{"compound": "BiZn₂O₂(PO₄)", "space_group": "Pnma", "method": "r2SCAN meta-GGA", "remark": "without LO-TO splitting", "highest phonon wavenumber at q = 0 (without LO–TO splitting) [cm^-1]": 1127}
{"compound": "ilmenite-type CaSnO₃", "method": "r2SCAN meta-GGA", "remark": "without LO-TO splitting", "highest phonon wavenumber at q = 0 (without LO–TO splitting) [cm^-1]": 624}
{"compound": "LaWO4Cl", "space_group": "Pnma", "method": "r2SCAN meta-GGA", "remark": "without LO-TO splitting", "highest phonon wavenumber at q = 0 (without LO–TO splitting) [cm^-1]": 985}
{"compound": "ZnNiCr₄Se₈", "space_group": "F-43m", "method": "r2SCAN meta-GGA", "remark": "has imaginary modes; without LO-TO splitting", "highest phonon wavenumber at q = 0 (without LO–TO splitting) [cm^-1]": 295}
{"compound": "Sr₇Hf(BO₃)₆", "space_group": "R-3", "method": "r2SCAN meta-GGA", "remark": "without LO-TO splitting", "highest phonon wavenumber at q = 0 (without LO–TO splitting) [cm^-1]": 1364}
{"compound": "YbCl₂", "space_group": "Pbca", "method": "r2SCAN meta-GGA", "remark": "without LO-TO splitting", "highest phonon wavenumber at q = 0 (without LO–TO splitting) [cm^-1]": 249}
{"compound": "LiGeNbO5", "space_group": "Pnma", "method": "r2SCAN meta-GGA", "remark": "without LO-TO splitting", "highest phonon wavenumber at q = 0 (without LO–TO splitting) [cm^-1]": 959}
{"compound": "rocksalt AlN", "method": "r2SCAN meta-GGA", "remark": "without LO-TO splitting", "highest phonon wavenumber at q = 0 (without LO–TO splitting) [cm^-1]": 466, "expt.": "AlN (F-43m): highest zone-centre phonon = 646 cm⁻¹ (film, infrared spectroscopic ellipsometry)"}
{"compound": "BiAlO3", "space_group": "P4mm", "method": "r2SCAN meta-GGA", "remark": "has imaginary modes; without LO-TO splitting", "highest phonon wavenumber at q = 0 (without LO–TO splitting) [cm^-1]": 685}
{"compound": "BaTaTeO6", "space_group": "P-31c", "method": "r2SCAN meta-GGA", "remark": "has imaginary modes; without LO-TO splitting", "highest phonon wavenumber at q = 0 (without LO–TO splitting) [cm^-1]": 703}
{"compound": "BaCaSbF₇", "space_group": "P2₁/c", "method": "r2SCAN meta-GGA", "remark": "without LO-TO splitting", "highest phonon wavenumber at q = 0 (without LO–TO splitting) [cm^-1]": 510}
{"compound": "Hg", "space_group": "P6/mmm", "method": "r2SCAN meta-GGA", "remark": "has imaginary modes; without LO-TO splitting", "highest phonon wavenumber at q = 0 (without LO–TO splitting) [cm^-1]": 60}